Q: What does GGA-PBEsol give for CsZnSb (P6_3/mmc)?
A: The E_form is -0.37 eV per atom.

Q: What does GGA-PBEsol give for zinc-blende aluminum nitride (ε_[110] = -2%, uniaxial) (remark: without LO-TO splitting)?
A: The highest phonon wavenumber at q = 0 (without LO–TO splitting) is 669 1/cm.
Experiment gives AlN (F-43m) a highest zone-centre phonon of 646 cm⁻¹ (film, infrared spectroscopic ellipsometry).

Task: estimate the HSE result for alpha-MgH2 (P42/mnm) (at 4.5 GPa).
Answer: calculated minimum direct band gap 6.088 eV

Q: What does GGA-PBEsol give for Ca3AsBrCl2 (P4/mmm)?
A: The elastic stiffness constant C13 is 12.77 GPa, the elastic stiffness constant C33 is 99.21 GPa, the elastic stiffness constant C44 is 19.35 GPa, the Poisson's ratio (Voigt–Reuss–Hill average) is 0.232, the polycrystalline longitudinal sound velocity is 4.978 km/s and the polycrystalline shear wave velocity is 2.942 km/s.

Task: estimate the PBEsol+DMFT result for Ta5NbN6 (P-62m).
Answer: largest local d moment surviving at long times in the paramagnet 0.079 Bohr magnetons, largest instantaneous d-shell magnetic moment 1.569 Bohr magnetons and ratio of the quasiparticle effective mass to the band mass 1.013

Q: What does GGA-PBEsol give for rock-salt calcium oxide (applied [110]–[001] shear of +1.8%)?
A: The frequency of the lowest Γ-point optical mode (negative values denote imaginary frequencies) is 271.8 1/cm, the mean high-frequency relative permittivity is 3.856 and the direction-averaged n(0) is 1.964.
Measurements on unstrained CaO (Fm-3m) find an electronic permittivity of 3.27. Measurements on unstrained CaO (lime, cubic, Fm-3m) find a refractive index of 1.837 (at 589 nm).

Task: estimate the r²SCAN+SOC result for half-Heusler MgPdSb.
Answer: E_form -0.66 eV per atom

Q: What does r²SCAN give for InAuI2 (C2/m) (+0.5% uniaxial strain along [100])?
A: The calculated minimum direct band gap is 1.325 eV.

Q: What does HISS give for CdI2-type GeI2 (P-3m1) (+1.5% biaxial strain in the (0001) plane)?
A: The calculated E_gap is 2.82 eV.
In experiments on unstrained GeI2 (P-3m1), the band gap is 2.59 eV (optical measurement).

Task: estimate the MGGAC result for Al4P2AsSb (Amm2).
Answer: direction-averaged hole mass m_h (harmonic mean) 0.323 m_0

Q: What does r²SCAN give for NiCo4Pd (P2/m)?
A: The D_calc is 9.673 g/cm³, the average nearest-neighbor distance is 2.452 Å, the cell length a is 4.351 Å, the lattice parameter b is 2.554 Å, the lattice constant c is 6.194 Å and the lattice parameter β (conventional cell) is 90.82 degrees.

Q: What does GGA-PBEsol give for V3Cu (Cmmm)?
A: The mean density of states in a window of roughly ±0.2 eV centred on E_F is 0.916 states/eV per atom, the ⟨v_F⟩ is 3.249 10⁵ m/s, the shear modulus (VRH average) is 57.64 GPa, the polycrystalline Young's modulus (Hill) is 156.9 GPa, the Poisson's ratio (Voigt–Reuss–Hill average) is 0.361 and the polycrystalline longitudinal sound velocity is 6.078 km/s.